[GFN1-xTB (tight binding)] ordered Si₀.₃Ge₀.₇ (space group R3m): G_VRH = 35.83 GPa, modulus of elasticity (Hill average) = 92.40 GPa, single-crystal elastic constant C11 = 125.4 GPa, single-crystal elastic constant C12 = 50.58 GPa, single-crystal elastic constant C13 = 43.89 GPa, single-crystal elastic constant C33 = 130.7 GPa
[DFT (PBE)] FeSe (space group P6₃/mmc), lattice fixed to that of MnSe: calculated E_gap = 0.00 eV
[DFT-LDA] mixed-valence perovskite CsAuI₃, (100)-plane biaxial strain: -2.4%: calculated E_gap = 0.57 eV; vs experiment: unstrained CsAuI3 (I4/mmm): band gap 1.06 eV (powder, optical absorption edge)
[PET-OMat-S (machine-learned potential)] ordered In₀.₅Ga₀.₅N (space group P3m1), (0001)-plane biaxial strain: -1%: frequency of the lowest Γ-point optical mode (negative values denote imaginary frequencies) = 106.8 cm⁻¹
[DFT (PBEsol)] Ga6N5P (space group P3m1), +2% biaxial strain in the (0001) plane: relative change in the (0001) interplanar spacing = -0.951 %
[DFT-LDA] LiCaBr₃ (space group Pm-3m): conduction-band effective mass = 0.44 m₀
[DFT (PBEsol)] Ba₂OsAlO₆ (space group Fm-3m) (remark: not the ground state): bulk modulus B = 173 GPa
[DFT (PBEsol)] Fe₅Co₂Pd₂Ni (space group Amm2), +2% uniaxial strain parallel to [100]: cell parameter a = 2.740 Å, lattice parameter b = 4.114 Å, c lattice constant = 21.25 Å, density = 9.267 g/cm3, average nearest-neighbour interatomic distance = 2.430 Å, shortest Co–X distance (X in the first shell) = 2.336 Å
[DFT (PBEsol)] Ta₃Ge (space group Pm-3m): density of states within about 0.2 eV of the Fermi energy = 0.890 states/eV per atom
[DFT (PBEsol)] FeRhPtAl (space group Pmmm), at 4.5 GPa: density of states within about 0.2 eV of the Fermi energy = 0.822 states/eV per atom, average Fermi velocity = 2.875 10⁵ m/s, degree of spin polarisation around E_F = -67.23 %, largest local spin magnetic moment μ_spin = 2.958 μB
[SevenNet-0+D3(BJ) (machine-learned potential)] Ca₂OCl₂ (space group Cmmm): atomic volume = 20.0 Å^3/atom
[DFT (PBEsol)] Au₅PdSn₆ (space group P-3m1): ΔH_f = -0.27 eV/atom